Computed values

Compound  Symmetry  System  Functional  Remark  Result  observed
CaCoSi2O6 pyroxene  -  -  r²SCAN+U+rVV10  -  maximum atomic magnetic moment μ_max 2.63 Bohr magnetons; magnetization 0.00 T; magnetic energy difference ΔE = E_other − E_FM (lowest-energy other order) -2 meV per magnetic atom  ordered moment = 3.3 μB (for Co, give or take 0.15, by neutron diffraction, on a powder)
potassium mercury arsenide (K4HgAs2)  R-3m, no. 166  -  r²SCAN+rVV10  -  volume per atom 37.2 Å³ per atom  volume = 37.93 Å³/atom (diffraction)
Gd6WO12  R-3  -  r²SCAN+U  -  maximum atomic magnetic moment μ_max 6.83 Bohr magnetons; magnetization 0.00 T; magnetic energy difference ΔE = E_other − E_FM (lowest-energy other order) -5 meV per magnetic atom  -
LiMo3Se3  C2/m  -  r2SCAN  -  ρ 5.79 g/cm³; ΔE vs. competing phases 19 meV atom⁻¹; E_coh per atom 4.44 eV atom⁻¹  -
calcium iron boride (CaFe4B4)  P4_2/n, no. 86  -  r2SCAN  -  volume per atom 10.6 Å³ per atom  -
sodium manganese chloride (Na2Mn3Cl8)  R-3m, no. 166  -  r²SCAN+U+rVV10  the magnetic order is undecided  maximum atomic magnetic moment μ_max 4.50 Bohr magnetons; magnetization 0.00 T; magnetic energy difference ΔE = E_other − E_FM (lowest-energy other order) 0.0 meV per magnetic atom  -
Eu3(PO4)2  R-3m  -  HSE06  -  electronic band gap at the HSE06 level 3.18 eV  -
calcium silver antimonide (CaAgSb)  Pnma, no. 62  -  PBE  -  net magnetic moment μ 0.00 Bohr magnetons per atom  -
monoclinic K2TeCl6  -  -  HSEsol  -  net magnetic moment μ 0.00 Bohr magnetons per atom  -
BaCaZr2O6  R3  -  HSE06  -  calculated electronic band gap 5.42 eV  -
Pt3S2Cl2  Immm, no. 71  -  HSE06  -  calculated electronic band gap 1.82 eV  -
Li4NCl  R-3m, no. 166  -  r²SCAN+rVV10  -  net magnetic moment μ 0.00 Bohr magnetons per atom  -
barium copper manganese oxide (BaCuMn2O6)  C2/m, no. 12  -  PBE  -  formation energy per atom -1.75 eV atom⁻¹  -
Gd2LuH3S3  P-6m2, no. 187  -  r2SCAN  -  formation energy per atom -1.71 eV atom⁻¹  -
BaAl2O(BO3)2  R32  -  r2SCAN  -  ρ 3.02 g/cm³; ΔE vs. competing phases 16 meV atom⁻¹; E_coh per atom 6.52 eV atom⁻¹  -
strontium iron tantalum oxide (Sr2FeTaO6)  I4/m, no. 87  double counting: following, kelvin: 600  PBEsol+DMFT at 600 K  -  magnetic-ion character at the poorer band edge in DMFT, set to 0 if gapless or if a wide band determines the gap 6 %  -